Calculations on Cr2Fe6P3 in Pmmn, no. 59 with DFT (PBE) yield a volume of 11.2 Å³ per atom.
Calculations on LaAgO2 in R-3m, no. 166 with r2SCAN+D3(BJ) yield a volume of 19.2 Å³ per atom.
Calculations on Ba4PdO6 in R-3c, no. 167 (+2.4% biaxial strain in the (10-10) plane) with MACE-MPA-0 (machine-learned potential) yield a volume of 18.7 Å³ per atom.
With DFT (PBEsol), we obtain for TiWNi3Al3 in R3m, no. 160 a volume of 13.1 Å³ per atom.
Calculations on titania-II (-1% biaxial strain in the (010) plane) with DFT (PBEsol) yield a volume of 10.1 Å³ per atom. As measured, unstrained TiO2 (P42/mnm) has a volume of 10.41 Å³/atom (diffraction).
With MACE-MPA-0 (machine-learned potential), we obtain for wurtzite beryllia in P63mc, no. 186 (+0.5% biaxial strain in the (0001) plane) a volume of 7.1 Å³ per atom. In experiments on unstrained BeO (P63mc), the volume is 6.90 Å³/atom (diffraction).
With EAM (force field), we obtain for TiMo in Pmm2, no. 25 a volume of 16.5 Å³ per atom.
With DFT (PBE), we obtain for BVSi2 in R3m a volume of 12.5 Å³ per atom.
With DFT (PBEsol), we obtain for PtSTe in Cm, no. 8 a volume of 21.6 Å³ per atom.
Calculations on CsPbIF2 in P4/mmm with DFT (PBE) yield a volume of 33.6 Å³ per atom.
Calculations on hafnium monocarbide in R3m, no. 160 with DFT (PBEsol) yield a volume of 15.4 Å³ per atom.
Calculations on NbMn2Al in Fm-3m, no. 225 with SevenNet-l3i5 (machine-learned potential) yield a volume of 13.6 Å³ per atom.
With rev-vdW-DF2, we obtain for In2TeSe in P4/mmm (at 6 GPa) a volume of 23.6 Å³ per atom.
With DFT (PBEsol), we obtain for Sn2Si3CGe4 in Imm2, no. 44 (-1% biaxial strain in the (001) plane) a volume of 21.0 Å³ per atom.
With r2SCAN meta-GGA, we obtain for full-Heusler LiIrGa2 a volume of 13.7 Å³ per atom. Experiment gives LiIrGa2 (Fm-3m) a volume of 13.53 Å³/atom (diffraction).
Calculations on ScAlO3 in C2/m with DFT (PBEsol) yield a volume of 11.2 Å³ per atom. When ScAlO3 (Pnma) is measured, the volume is 9.30 Å³/atom (283 K, diffraction).